First-principles data

- gallium(III) phosphide (R-3m): RPBE+D3 mean atomic volume 21 Å3/atom; vs experiment: GaP (F-43m): volume 20.24 Å³/atom (diffraction)
- TiNbMo2O10 (titanium niobium molybdenum oxide) (P4mm): PET-OMat-S (machine-learned potential) mean atomic volume 15 Å3/atom
- PbH4 (lead hydride) (Cmcm): TPSS density of states within about 0.2 eV of the Fermi energy 0.145 states/eV per atom
- MoWSe3Te, freestanding sheet, uniaxial strain of +1.5% in the sheet plane, transverse to the shortest primitive vector: RPBE average electron effective mass 0.46 m_0
- SnReS4 (tin rhenium sulfide) (P-6m2): LDA (VWN) density of states within about 0.2 eV of the Fermi energy 0.381 states/eV per atom
- intermetallic Au3PdSn4 (P2/m): DFT (PBE) average Pd-site bond length (8 nearest neighbors) 2.816 Å
- SrInNiO4 (strontium indium nickel oxide) (Pnma): PBE+U net magnetization 0.0 Bohr magnetons per atom
- Hg2SSe (Cm): Stillinger-Weber (force field) minimum optical phonon frequency ω_min at the Γ point (imaginary modes negative) 47.09 cm^-1
- GeSi5N8 (Pm), uniaxial [010] strain of -1%: PET-OMat-S (machine-learned potential) mean atomic volume 11 Å3/atom
- TaMoS4 (tantalum molybdenum sulfide), freestanding sheet, under an in-plane biaxial strain of +0.8%: DFT (PBEsol) work function 6.0 eV
- SiGe9 (Imm2): GFN1-xTB (tight binding) mean atomic volume 24 Å3/atom
- cubic BZO, uniaxial [111] strain of +1%: rigid-ion Morse (force field) E_strained − E_unstrained 0.986 meV/atom, σ (uniaxial, tension positive) 2.142 GPa
- Cs6O2BrI (P4/mmm): SevenNet-0 (machine-learned potential) K0 16 GPa
- sphalerite (zinc sulphide), at 6 GPa: GW (G0W0@PBEsol) calculated energy band gap 3.4 eV; vs experiment: ZnS (β, F-43m) at ambient pressure: band gap 3.6 eV (0 K)
- Li7VO6 (R3): DFT (PBE) calculated energy band gap 1.8 eV
- MnLa4OS6 (P63mc): PET-OMat-S (machine-learned potential) (remark: not the ground state) mean atomic volume 22 Å3/atom; vs experiment: volume 22.12 Å³/atom (diffraction)